We ran r²SCAN+U on Ac2NiMnO6 (I4/m) and found that its magnetization is 0.48 T.

Measurements on GdPd3 (Pm-3m) find a saturation moment per atom of 1.75 μB (cubic AuCu3 type, 1.8 K, isothermal magnetisation). When GdPd₃ (Pm-3m) is calculated with DFT (r2SCAN), the magnetization is 0.00 T, the abs(P(EF)) is 0.0 % and the ferromagnetic stabilization energy relative to the lowest competing magnetic order is -1 meV per magnetic atom.